## MgZr3Fe8 in P-4m2
r2SCAN, from the Fermi surface results
direction-averaged plasma frequency: 2.77 eV

## triclinic IrTe2 in P-1
r2SCAN+rVV10, from the Fermi surface results
direction-averaged plasma frequency: 3.26 eV
measured: IrTe2 (P-3m1): plasma energy 4.84 eV (roughly, in the basal plane, at 300 K, by optical reflectance, on a single crystal)

## trigonal Ca₂Tl₅N in P3̄m1
r2SCAN+rVV10, from the Fermi surface results
direction-averaged plasma frequency: 4.10 eV

## MgGa2 in P63/mmc
r2SCAN, from the Fermi surface results
direction-averaged plasma frequency: 5.01 eV

## Mn3CuAg in P4/nmm
r2SCAN, from the Fermi surface results
direction-averaged plasma frequency: 3.94 eV

## orthorhombic ScPtGe in Pnma
r2SCAN, from the Fermi surface results
direction-averaged plasma frequency: 3.97 eV

## tetragonal RuCuBe₂ in P4/mmm
r2SCAN, from the Fermi surface results
direction-averaged plasma frequency: 5.89 eV

## orthorhombic TaSi in Cmcm
r2SCAN, from the Fermi surface results
direction-averaged plasma frequency: 5.83 eV